Simulation summary

Task: estimate the HSE06 hybrid DFT result for copper iron tin sulfide (space group P-42m, tetragonal).
Answer: theoretical band gap 1.03 eV
Measurements on Cu2FeSnS4 (tetragonal stannite, I-42m) find a band gap of 1.32 eV (powder, UV-Vis-NIR absorption).

Task: estimate the HSE06 hybrid DFT result for BaIn2Te4 (space group Cccm, orthorhombic).
Answer: theoretical band gap 1.66 eV

Q: What does r2SCAN meta-GGA give for Na2AgF4 (space group P21/c)?
A: The theoretical band gap is 1.34 eV.

Q: What does HSE06 hybrid DFT give for K2(N3)Br (space group P4/mbm)?
A: The theoretical band gap is 5.06 eV.

Task: estimate the r2SCAN meta-GGA result for Zr2Se3 (space group C2/m, monoclinic).
Answer: theoretical band gap 0.00 eV

Task: estimate the HSE06 hybrid DFT result for C18H12O14Y2 (space group P-1).
Answer: theoretical band gap 4.34 eV

Q: What does HSE06 hybrid DFT give for Ba2PaBr8 (space group C2/m, monoclinic)?
A: The theoretical band gap is 3.19 eV.

Q: What does HSE06 hybrid DFT give for LiCa2NpSe4 (space group P2/m, monoclinic)?
A: The theoretical band gap is 1.19 eV.

Q: What does r2SCAN meta-GGA give for SrCuAu4Sn2 (space group R-3m, rhombohedral)?
A: The theoretical band gap is 0.00 eV.

Task: estimate the HSE06 hybrid DFT result for CeNdGeCl2 (space group P3m1, trigonal) (remark: 4f levels left out).
Answer: theoretical band gap 0.57 eV

Q: What does r2SCAN+U+rVV10 give for TlNiVBr6 (space group C2, monoclinic)?
A: The theoretical band gap is 1.25 eV.

Q: What does HSE06 hybrid DFT give for KGaP2S7 (space group C2, monoclinic)?
A: The theoretical band gap is 3.11 eV.

Task: estimate the HSE06 hybrid DFT result for MgCo4O8 (space group R3m).
Answer: theoretical band gap 1.92 eV

Task: estimate the r2SCAN meta-GGA result for Y5Pt2In4 (space group Pbam, orthorhombic).
Answer: theoretical band gap 0.00 eV

Q: What does r2SCAN+rVV10 give for Na3Ca2NpSe6 (space group C2/m, monoclinic)?
A: The theoretical band gap is 0.67 eV.

Task: estimate the GW (G0W0@r2SCAN) result for Pb3Zr2TiO9 (space group Cm, monoclinic).
Answer: theoretical band gap 4.11 eV

Task: estimate the HSE06 hybrid DFT result for Ba5(PO4)3Cl (space group P63/m).
Answer: theoretical band gap 6.84 eV

Task: estimate the HSE06 hybrid DFT result for NbRuCuSn (space group F-43m, cubic).
Answer: theoretical band gap 0.61 eV

Q: What does HSE06 hybrid DFT give for ZnBeS2 (space group Pmn21, orthorhombic)?
A: The theoretical band gap is 3.90 eV.

Task: estimate the HSE06 hybrid DFT result for AgInI2 (space group C2/m).
Answer: theoretical band gap 2.30 eV

Task: estimate the r2SCAN+rVV10 result for Cs2ThSnTe4 (space group P2/m, monoclinic).
Answer: theoretical band gap 1.10 eV

Q: What does r2SCAN+rVV10 give for Cs2Na3I5 (space group C2/m, monoclinic)?
A: The theoretical band gap is 4.14 eV.

Q: What does r2SCAN+rVV10 give for AgAu3S2 (space group R-3m)?
A: The theoretical band gap is 1.85 eV.

Task: estimate the HSE06 hybrid DFT result for CsBaPuCl6 (space group P-31c, trigonal).
Answer: theoretical band gap 3.71 eV